Within PBEsol, spinel MnGa₂O₄ (remark: not the ground state) is found to have an atomic volume of 10.7 A^3/atom. GeSb₂SeTe₃ (space group R3m) (-0.8% biaxial strain parallel to (0001)) was studied in rev-vdW-DF2, where its atomic volume equals 28.7 A^3/atom. Within SevenNet-l3i5 (machine-learned potential), SnSi2O6 (space group C2) is found to have an atomic volume of 14.8 A^3/atom. Li₂PbTa₂O₇ (space group I4/mmm) was studied in PBEsol, where its atomic volume equals 11.9 A^3/atom. Within LDA, Ga₂PBr (space group R3m) is found to have an atomic volume of 24.8 A^3/atom. B₃Ta₃N₈ (space group P6̄) was studied in PBEsol, where its atomic volume equals 11.1 A^3/atom. Within PBEsol, In4PbSi (space group R3m) is found to have an atomic volume of 26.6 A^3/atom. In the lab, BaTiO3 (R3m) at ambient pressure shows a volume of 12.84 Å³/atom (diffraction). BaTiO₃ (space group Cmcm) (under 4 GPa pressure) was studied in rigid-ion Morse (force field), where its atomic volume equals 13.0 A^3/atom. cubic perovskite CsSnBr₃ was studied in LDA, where its atomic volume equals 37.3 A^3/atom. NbSi3C4 (space group P3m1) was studied in PET-MAD-S 1.6 (machine-learned potential), where its atomic volume equals 11.3 A^3/atom. As measured, unstrained Ag3PS4 (Pmn21) has a volume of 21.32 Å³/atom (diffraction). Within PBEsol, Ag₃PS₄ (space group Pmn2₁) (+1.2% biaxial strain parallel to (001)) is found to have an atomic volume of 20.8 A^3/atom. In the lab, Co (Fm-3m) shows a volume of 11.13 Å³/atom (diffraction). fcc Co was studied in SevenNet-0 (machine-learned potential), where its atomic volume equals 10.9 A^3/atom.